Simulation summary

Al₂PAs (No. 31) / PBEsol+D3(BJ) / harmonic average of the effective mass of holes over crystal directions: 0.366 mₑ
Ta2O5 (C2/m), +2.4% uniaxial strain along [100] / SevenNet-l3i5 (machine-learned potential) / cell volume per atom: 18.9 A^3/atom; vs lab value: unstrained Ta2O5 (Pmmm): volume 12.73 Å³/atom (diffraction)
calcium tin sulfide (CaSn₂S₃) (No. 164) / HSE / calculated electronic band gap: 0.89 eV
C₁₂H₁₀P₂Te₂ (No. 1) / SOGGA11-X / calculated min. direct gap: 3.182 eV
potassium scandium niobium oxide (KSc₂NbO₆) (No. 146) / GGA-PBEsol / cell volume per atom: 12.7 A^3/atom
intermetallic Mn₅Zn (No. 65), cell parameters taken from Mn₅Al / LDA / net magnetic moment μ: 0.47 μB/atom
intermetallic MnAl₁₂ (No. 204), +1.5% [111] uniaxial strain / GGA-PBEsol / cell volume per atom: 15.9 A^3/atom
titanium chromium aluminum carbide (TiCr₂AlC₂) (No. 194), at p = 20 GPa / GGA-PBEsol / net magnetic moment μ: 0.00 μB/atom
Pd2SSe (P-4m2) / r²SCAN / cell volume per atom: 20.3 A^3/atom
Al₅InAs₄P₂ (No. 156), at p = 6 GPa / WC / calculated min. direct gap: 1.763 eV
manganese silicide (Mn₃Si) (No. 223), at p = 6 GPa / GGA-PBEsol / net magnetic moment μ: 0.36 μB/atom
AuSbSn (No. 166) / BEEF-vdW / formation energy: -0.01 eV per atom